Calculated properties

compound & symmetry & system & experimental value & theory & result \\
\hline
orthorhombic MnCoGe & - & metal: Mg, role: anode & - & r2SCAN meta-GGA & mean voltage with Mg down to 0.05 V 0.15 V; capacity for Mg down to 0.05 V 575 mAh/g; change of volume with Mg down to 0.05 V 126 % \\
Na2MgPb & P63/mmc & - & band gap 0 eV (metallic, no gap) & r2SCAN+rVV10 & calculated band gap 0.00 eV \\
CdZnTe2 & I-42d & - & - & HSE06 hybrid DFT & calculated least direct gap 1.81 eV \\
LiBaSF & Cmcm & - & - & HSE06 hybrid DFT & energy of formation -2.61 eV per atom \\
FrSb3F10 & C2/m & - & - & r2SCAN+rVV10 & volume 19.2 Å³ per atom \\
AgVF4 & I41md & - & - & r2SCAN+rVV10 & density 4.74 g/cm³; cohesive energy 4.46 eV/atom \\
NaReO4 & I-4 & - & NaReO4 (I41/a): formation enthalpy -1057 kJ/mol (evaluated thermochemical data) & optB86b-vdW & energy of formation -1.85 eV per atom \\
BaCuF4 & Cmc21 & - & - & r2SCAN meta-GGA & density 5.34 g/cm³; energy above competing phases 0 meV/atom; cohesive energy 4.61 eV/atom \\
bismuth oxyfluoride & Pnma & - & - & r2SCAN meta-GGA & net moment 0.00 μB per atom \\
Na2CuFe2O6 & C2 & - & - & r2SCAN meta-GGA & density 4.35 g/cm³; energy above competing phases 41 meV/atom; cohesive energy 4.38 eV/atom \\
TiAl2Ge & I4/mmm & - & - & r2SCAN meta-GGA & net moment 0.00 μB per atom \\
double perovskite La2MgSnO6 & - & - & - & DFT (PBE) & calculated band gap 3.78 eV \\
manganese(III) oxide & Pbcn & - & Mn2O3 (Pbca): ordered moment 4.2 μB (for Mn, 2 K, neutron powder diffraction) & r2SCAN+U & largest atomic moment 3.30 μB; magnetisation 0.00 T; lead of parallel spins over the best other order -11 meV per magnetic atom \\
NaMn3B2O9 & C2/m & - & - & r2SCAN meta-GGA & calculated band gap 0.00 eV \\
Na5Hg3 & P63/mcm & - & - & DFT (PBE) & net moment 0.00 μB per atom \\
KAlS2 & I-42d & - & - & PET-MAD, harmonic, on a structure that the potential relaxed and DFT didn't & lowest optical phonon at Γ (negative if imaginary) by a learned potential 73 cm⁻¹; highest phonon at Γ without the LO shift by a learned potential 460 cm⁻¹; lowest phonon among the waves that double the cell (negative if imaginary) by a learned potential -40 cm⁻¹; most imaginary phonon (negative, or 0 if there is none) by a learned potential -40 cm⁻¹; top of the phonon spectrum by a learned potential 529 cm⁻¹ \\
rubidium tantalate & Pm-3m & - & - & HSE06 hybrid DFT & net moment 0.00 μB per atom \\
YTiSi & P4/nmm & - & - & DFT (PBE) & energy of formation -0.68 eV per atom \\
suredaite (PbSnS3) & - & - & - & r2SCAN+rVV10 & bulk modulus 36 GPa \\
Ruddlesden-Popper Sr2TiO4 & I4/mmm & - & optical gap 3.46 eV (from a Tauc plot for an indirect gap, at an unstated temperature, by diffuse reflectance, on a powder) & HSE06 hybrid DFT & calculated band gap 3.54 eV \\
ReNi2Os & Cmcm & - & - & r2SCAN meta-GGA & bulk modulus 320 GPa \\
K2MnP & P4/nmm & - & - & DFT (PBE) & largest atomic moment 2.94 μB; magnetisation 0.00 T; size of the spin polarisation at Fermi level 0.0 %; lead of parallel spins over the best other order -138 meV per magnetic atom \\
RbCrCl3 & C2/m & - & - & r2SCAN meta-GGA & energy of formation -1.78 eV per atom \\
La5Co19 & R-3m & double counting: fixed, kelvin: 600 & - & PBEsol+DMFT at 600 K with a fixed double counting & magnetic ions' share of the states at the poorer edge of the gap by DMFT, taken as 0 if there is no gap or a wide band sets it 0.0 % \\
BiRhS & P213 & - & - & r2SCAN+D4 & energy of formation -0.52 eV per atom \\
BaLa4Sb4Se & I4/mmm & - & - & r2SCAN meta-GGA & volume 35.6 Å³ per atom \\
Ca2NiTcO6 & P21/c & - & - & r2SCAN+U & largest atomic moment 1.66 μB; magnetisation 0.10 T; size of the spin polarisation at Fermi level 100 %; lead of parallel spins over the best other order -20 meV per magnetic atom \\
TaMnB & P-62m & double counting: fixed, kelvin: 600 & - & PBEsol+DMFT at 600 K with a fixed double counting & magnetic ions' share of the states at the poorer edge of the gap by DMFT, taken as 0 if there is no gap or a wide band sets it 0.0 % \\
CaZn(CO3)2 & R32 & - & - & HSE06 hybrid DFT & net moment 0.00 μB per atom \\
PbFCl-type barium hydride chloride & - & - & - & DFT (PBE) & energy of formation -1.62 eV per atom \\
CePt3B & P4mm & - & - & DFT (PBE) & volume 16.5 Å³ per atom \\
M-type lutetium tantalate & C2/c & - & - & r2SCANh & net moment 0.00 μB per atom \\